Simulation summary

Q: What does PET-OMAD-S (machine-learned potential) give for B2 RhAl (space group Pm-3m) (at 3 GPa) (remark: without LO-TO splitting)?
A: The highest optical phonon frequency at Γ is 291 cm^-1.

Task: estimate the r2SCAN meta-GGA result for PdSi₄TiZr₂ (space group Pm, monoclinic).
Answer: a-axis lattice constant 5.298 angstrom, b-axis lattice constant 3.734 angstrom, c lattice constant 6.596 angstrom, ρ 5.745 g/cm^3, mean nearest-neighbour (NN) spacing 2.570 angstrom and β (conventional cell) 95.86 °

Q: What does B3LYP give for La₂Na₂O₁₀Si₃ (space group I4/mmm, tetragonal)?
A: The calculated VBM–CBM gap is 4.83 eV.

Q: What does DFT (PBE) give for bismuth antimonate (space group Cmmm, orthorhombic) (remark: without LO-TO splitting)?
A: The highest optical phonon frequency at Γ is 664 cm^-1.
Measurements on BiSbO4 (C2/c) find a highest zone-centre phonon of 783 cm⁻¹ (powder, Raman).

Q: What does WC give for alpha-tungsten?
A: The average volume per atom is 15.8 Å^3/atom.
As measured, it has a volume of 15.85 Å³/atom (diffraction).

Task: estimate the TPSS result for NaH (space group Fm-3m) (-1.2% uniaxial strain along [001]) (remark: doubtful).
Answer: directionally averaged hole effective mass (harmonic mean) 1.512 m0

Q: What does DFT (PBEsol) give for InMnBr3 (space group R3m) (remark: not the ground state; doubtful)?
A: The directionally averaged hole effective mass (harmonic mean) is 0.410 m0.

Task: estimate the GFN1-xTB (tight binding) result for TaW2ZrS8 (space group Pmm2).
Answer: bulk modulus 58 GPa